Simulation summary

| Crystal | Symmetry | System | Method | Remark | Result | measured |
|---|---|---|---|---|---|---|
| T2-Mo5B2Si | - | (001) biaxial strain, ε = -2.4% | r2SCAN | - | calculated band gap 0.00 eV | unstrained Mo5B2Si (I4/mcm): band gap = 0 eV (a metal, no gap) |
| SiO2 | C2/c | -0.75% biaxial strain in the (001) plane | PBEsol | - | volume 12.8 Å³/atom | unstrained SiO2 (C2/c): volume = 17.22 Å³/atom (diffraction) |
| PbCsBrCl2 perovskite | No. 123 | +1.5% uniaxial deformation along [001] | PBEsol | - | mean transverse strain -0.154 % | - |
| Pb3GeSn2 | Cm | - | r2SCAN | - | formation energy 0.14 eV/atom | - |
| Y3Si6N11 | P4bm | at 3 GPa | HSE06@PBE | - | calculated band gap 4.45 eV | - |
| trigonal GaBP2 | No. 156 | (0001) biaxial strain, ε = -1% | WC | doubtful: the gap is so narrow that the bands may be crossed or inverted | calculated smallest direct gap 1.080 eV | - |
| monoclinic ordered Mg0.5Zn0.5S0.25Te0.75 | No. 6 | - | PBEsol | - | mean electron effective mass 0.12 m_e | - |
| WMo3Se2Te6 | P3m1 | -1.2% biaxial strain in the (0001) plane | rVV10 | - | volume 24.8 Å³/atom | - |
| trigonal ordered In0.5Al0.5N | No. 156 | - | LDA | - | calculated smallest direct gap 0.719 eV | In0.5Al0.5N (alloy, wurtzite, P63mc): optical gap = 2.56 eV (film, sputtered on sapphire, degenerate n-type 10^20-10^21 cm-3, Burstein-Moss shifted) |
| monoclinic Al4GaYN6 | No. 8 | - | PET-OMAD-S+D3(BJ) (machine-learned potential) | - | formation energy -1.32 eV/atom | - |
| In2GaAlO6 | Cm | +2.25% uniaxial strain along [010] | MACE-MPA-0 (machine-learned potential) | - | volume 12.4 Å³/atom | - |
| siderite (ferrous carbonate) | No. 167 | +3% uniaxial deformation along [1-100] | r2SCAN | - | lattice constant a 4.787 Å; lattice constant c 15.10 Å; density 3.958 g/cm³; mean distance to the nearest neighbour 1.448 Å; shortest distance from O to its first shell of neighbours 1.283 Å; longest distance from O to its first shell of neighbours 1.297 Å | unstrained FeCO3 (siderite, R-3c): a = 4.689, c = 15.373 Å, density = 3.85 g/cm³ |